DFT results

- LiSnN [P6$_3$mc, hexagonal]: vdW-DF-cx volume 15.5 Å³/atom
- BaCuZn$_2$ [R3m, rhombohedral]: PET-OMAD-S (machine-learned potential) volume 22.6 Å³/atom
- ordered CdS$_{0.5}$Se$_{0.5}$ [I4$_1$/amd, tetragonal]: DFT-r2SCAN volume 21.6 Å³/atom
- V3Ru [Pm-3n]: DFT-HSE06 volume 13.1 Å³/atom
- YSc$_2$AlN$_4$ [Cmmm, orthorhombic]: PET-OMat-S (machine-learned potential) volume 11.6 Å³/atom
- LaNiO3 [Imma]: DFT-HSE06 volume 11.0 Å³/atom; vs measured: LaNiO3 (R-3c): volume 11.30 Å³/atom (diffraction)
- Mn$_2$C [Pnnm, orthorhombic]: HISS (remark: doubtful) volume 11.2 Å³/atom
- TiNbAlC [P63mc]: DFT-r2SCAN volume 14.2 Å³/atom
- SrCd2C3N6 [C2/m]: DFT-PBEsol volume 14.2 Å³/atom
- InAl$_5$PAs$_5$ [Pmm2, orthorhombic], at a pressure of 2 GPa: N12 volume 22.1 Å³/atom
- CdIn$_2$SnN$_4$ [I$\bar{4}$2m, tetragonal]: PBEsol+D3 volume 15.7 Å³/atom
- ordered CuAl$_{0.5}$In$_{0.5}$Se$_2$ [I$\bar{4}$, tetragonal]: PBEsol+D3 volume 22.7 Å³/atom
- NbRu4Al3 [Pmmm]: SevenNet-0 (machine-learned potential) volume 14.2 Å³/atom
- Ca$_2$PtRh$_3$ [R$\bar{3}$m, rhombohedral]: DFT-r2SCAN volume 17.8 Å³/atom
- Ba$_2$Al$_3$Ag [R$\bar{3}$m, rhombohedral]: DFT-r2SCAN volume 25.8 Å³/atom
- MnPtS4 [P-1]: r2SCAN+rVV10 volume 18.8 Å³/atom
- Ni2SnSb [P-6m2]: LAK volume 17.9 Å³/atom
- BaCu$_2$GeSe$_4$ [I222, orthorhombic], ε$_{biax}$ = +1.5% in the (001) plane: DFT-PBEsol volume 25.2 Å³/atom
- rocksalt zirconium(IV) carbide [Fm$\bar{3}$m, cubic]: LAK volume 13.4 Å³/atom; vs measured: volume 12.98 Å³/atom (298 K, diffraction)
- CaFe$_2$Si$_2$ [I4/mmm, tetragonal], +1% [100] uniaxial strain: DFT-PBEsol volume 14.9 Å³/atom
- HfZrAg [I4mm, tetragonal]: DFT-r2SCAN volume 20.9 Å³/atom
- ordered Ca$_2$SiSe$_{3.5}$S$_{0.5}$ [Pm, monoclinic]: DFT-PBEsol volume 24.6 Å³/atom
- Mg2HgZnS4 [P3m1], at 4 GPa: OFR2 volume 21.1 Å³/atom
- TiTaB$_2$ [Amm2, orthorhombic]: DFT-HSE06 volume 10.8 Å³/atom
- AlGaTe$_3$ [P2$_1$/m, monoclinic]: DFT (LDA) volume 30.5 Å³/atom
- Pb$_3$SnSeTe$_3$ [P4/mmm, tetragonal], ε$_{biax}$ = +3% in the (001) plane: HISS+SOC volume 34.0 Å³/atom
- Pt3In [Cmmm]: BEEF-vdW volume 17.1 Å³/atom; vs measured: Pt3In (Pm-3m): volume 15.86 Å³/atom (diffraction)
- Na$_2$ScInI$_6$ [R3, rhombohedral]: r2SCAN+SOC volume 39.6 Å³/atom
- half-Heusler TiPtGe [F-43m], -1.5% biaxial strain in the (110) plane: DFT-PBEsol volume 17.0 Å³/atom
- Ta3NbRu4 [Imm2]: DFT-PBEsol volume 15.5 Å³/atom
- HfV$_2$C$_2$ [Immm, orthorhombic]: MS-B86bl volume 12.1 Å³/atom
- Hf8Co2MgAg [I4/mmm]: DFT-PBEsol volume 18.8 Å³/atom